DFT results

Compound & Space group & System & expt. & Method & Remark & Volume [Å³ per atom] \\
\hline
Ge₇Si & P4̄m2 & - & - & PET-OMAD-S (machine-learned potential) & - & 22 \\
YCuTe2 & P-3m1 & - & - & PET-OMat-S+D3(BJ) (machine-learned potential) & - & 25 \\
Rb2Ag2HfTe4 & C2/m & -1% biaxial strain in the (001) plane & - & r²SCAN & - & 32 \\
OsCl4 & Cmmm & -1% biaxial strain in the (001) plane & - & r2SCAN+D3(BJ) & - & 23 \\
Ca2Pt2In & C2/c & +1% biaxial strain in the (100) plane & - & PBEsol & - & 22 \\
CrCo4Ga3 & P4/mmm & at 4 GPa & - & PBEsol & - & 11 \\
NbNO₂F₆ & C2/m & at 1.5 GPa & - & rev-vdW-DF2 & - & 13 \\
Rb₂Si₂Se₅ & C2/c & -2.4% biaxial strain in the (001) plane & - & PBEsol & - & 31 \\
Li2CdPbO4 & P2/m & - & - & r²SCAN & - & 12 \\
niobium dioxide & I4₁/amd & +1.5% biaxial strain in the (001) plane & unstrained NbO2 (I41/a): volume 11.72 Å³/atom (diffraction) & r²SCAN & - & 12 \\
KCu₄S₃ & P4/mmm & +2% biaxial strain in the (001) plane & - & r²SCAN & - & 18 \\
RuTa₃ & P2₁/m & - & - & r²SCAN & - & 17 \\
vanadium(III) bromide & C2/m & no spin & - & HSE06+D3(BJ) & - & 24 \\
boron selenide & P3₁21 & - & - & LDA & - & 20 \\
MoPt5Cu4 & P4/mmm & - & - & r²SCAN & - & 14 \\
V₅Cr₃ & P4/mmm & -1% uniaxial strain along [110] & - & PET-OMat-S (machine-learned potential) & - & 13 \\
Ba2PdS & Fd-3m & - & - & PET-OMat-S (machine-learned potential) & - & 35 \\
dibarium trisilicate & P2₁ & -1.5% biaxial strain in the (001) plane & unstrained Ba2Si3O8 (P21): volume 15.67 Å³/atom (diffraction) & PBEsol+D3(BJ) & doubtful: the cell isn't fully relaxed & 15 \\
Zr₂IrCo & R3̄m & - & - & PBEsol & - & 17 \\
Cd₃Zn₃SeTe₅ & P2/m & - & - & PBEsol & - & 24 \\
rock-salt MgSe & Fm-3m & - & - & PBEsol & - & 20 \\
EuNi10Ga3 & Fmm2 & - & - & PBE+U & - & 13 \\
lanthanum manganite & R3̄ & - & LaMnO3 (Pnma): volume 12.12 Å³/atom (diffraction) & r²SCAN & not the ground state & 12 \\
Cu₂PdAuSn₂ & P4/nmm & - & - & r²SCAN & - & 17 \\